Simulation summary

Ti6In2N (space group #225) by HSE06 hybrid DFT => calculated band gap 0.00 eV
(1 1 0)-oriented Sr2MgSn surface (space group #225), 11.3 Å thin film by DFT (PBEsol) => calculated band gap 0.00 eV
Mo3VSe3Te5 (space group #156), Cr_Mo center (site 2 of 3), substituted fraction x = 1/9 by optB88-vdW => density of states within about 0.4 eV of the Fermi level 0.255 states/eV per atom, spin polarisation near the Fermi level 6.30 %, net spin moment of the cell 2.687 μB, largest spin moment on one atom 1.403 μB
BaSrGe3 (space group Cmcm), (001) surface, 6.3 Å film by HSE06 hybrid DFT => calculated band gap 0.00 eV
CsAuF6 (space group R-3m), (11-20) surface, 12.1 Å film by DFT (PBEsol) => ionization energy 8.69 eV
(11-20)-oriented IrF3 surface (space group #167), 9.9 Å thin film by r2SCAN meta-GGA => electron affinity 6.38 eV
(1 0 0)-oriented orthorhombic YNiO3 surface, 11.0 Å thin film by HSE06 hybrid DFT => largest spin moment on one atom 1.038 μB
(11-20)-oriented La2NiTiO6 surface (space group #148), 8.3 Å thin film by HISS (remark: not the ground state) => ionization energy 6.88 eV
SrRhZnIn (space group #160), Pt_Rh center, substituted fraction x = 1/8 by HISS => density of states within about 0.4 eV of the Fermi level 0.435 states/eV per atom
Ge5Si2C (space group #6), Ge_C× center, 32 atoms/cell by r2SCAN+rVV10+SOC => density of states within about 0.4 eV of the Fermi level 0.056 states/eV per atom
Sn2SSe3 (space group P-1) by r2SCAN+D3(BJ) (remark: doubtful) => mean electron effective mass 0.35 m_e
CaPtPdGa2 (space group I-4m2), Ge substituting for Ga, 1 in 10 by PET-MAD-S 1.6 (machine-learned potential) (remark: doubtful: it relaxed to a cell whose proportions differ from the given one's by over 8%) => substitution energy 0.12 eV
Mg2ZnO3 (space group P4/nmm), (001) surface, 12.7 Å film by HSE12s => electron affinity 2.45 eV
Pd13Ag3 (space group #38), Cu_Pd center (site 5 of 7), substituted fraction x = 1/26 by HSEsol => density of states within about 0.4 eV of the Fermi level 0.940 states/eV per atom
(1 0 0)-oriented Ta5Mo surface (space group #12), 9.8 Å thin film by EAM (force field) => surface energy 2.51 J/m2
YNiZn4 (space group #187), Ga_Zn center (8-fold site), with 8.33% gallium by DFT (PBEsol) => density of states within about 0.4 eV of the Fermi level 0.495 states/eV per atom
MnTe2 (space group #205) by DFT (PBEsol) => net magnetic moment 0.36 μB/atom
Co2AuSi4 (space group #166), As_Si center (10-fold site), substituted fraction x = 1/16 by r2SCAN-L (remark: doubtful: it includes the strain energy of another functional's geometry) => substitution energy 0.73 eV
(0 0 1)-oriented Ti5MnPt6 surface (space group #71), 17.6 Å thin film by r2SCAN meta-GGA (remark: doubtful) => calculated band gap 0.00 eV
InGa4PSb4 (space group R3m) by v2-sregTM => density of states within about 0.2 eV of the Fermi level 0.051 states/eV per atom
Hf3Zr3MnSn2 (space group #189) by rev-vdW-DF2 (remark: doubtful: it includes the strain energy of another functional's geometry) => formation energy -0.38 eV/atom
MnAsSe (space group #14) by HSE06 hybrid DFT => density of states within about 0.4 eV of the Fermi level 0.286 states/eV per atom, spin polarisation near the Fermi level -13.73 %, largest spin moment on one atom 2.210 μB
LaYGeSe (space group R3m), Si substituting for Ge, 1 in 7 by r2SCAN meta-GGA => substitution energy 0.49 eV
CaPbMo2O8 (space group #82) by r2SCAN meta-GGA => volume 14.0 Å³/atom
Y3ScO6 (space group #148), Ir_Sc center (site 1 of 2), substituted fraction x = 1/4 by r2SCAN+D3(BJ) => substitution energy 8.13 eV
Ge3C (space group #44) by TPSS => formation energy 0.41 eV/atom
Sc3SeTe2 (space group #12) by r2SCAN meta-GGA => volume 24.0 Å³/atom
ordered KTa0.5Nb0.5O3 (space group #107) by MN15 (remark: doubtful: it includes the strain energy of another functional's geometry) => energy of mixing from KNbO3 and KTaO3 in the P4mm structure 1.990 meV/atom
Mg2Ga2S2Se3 (space group P-3m1), sheet, 1 layer by rVV10 => electron affinity 4.39 eV
HfPtPd2 (space group #123), Cu_Pd center, with 25% copper by DFT (PBEsol) => density of states within about 0.4 eV of the Fermi level 0.711 states/eV per atom
ordered W0.5Mo0.5S2 (space group #7) by r2SCAN+D3(BJ) => calculated band gap 1.06 eV; vs experiment: W0.5Mo0.5S2 (alloy, P63/mmc): band gap = 1.4 eV (photoluminescence at ambient conditions)
MgIn2Bi (space group #123), Tl_In center, substituted fraction x = 1/16 by TM => density of states within about 0.4 eV of the Fermi level 0.454 states/eV per atom